With DFT (PBEsol), we obtain for cadmium diarsenide (space group I4$_1$22) (+2% biaxial strain in the (001) plane) a cell length a of 8.103 Å, a lattice constant c of 4.590 Å, a density of 5.781 g/cc, an average nearest-neighbor distance ⟨d$_{NN}$⟩ of 2.537 Å, a smallest first-neighbour distance of cadmium of 2.703 Å and a maximum first-shell Cd–neighbour separation r$_{max}$ of 2.703 Å. When unstrained CdAs2 (I4122) is measured, a = 7.954, c = 4.678 Å and the density is 5.8 g/cm³ (directly measured).
With DFT (PBE), we obtain for PtNiGe$_2$ (space group Pmc2$_1$) (+2% uniaxial strain along [001], other dimensions held) an average nearest-neighbor distance ⟨d$_{NN}$⟩ of 2.439 Å, a smallest first-neighbour distance of platinum of 2.478 Å and a maximum first-shell Pt–neighbour separation r$_{max}$ of 2.963 Å.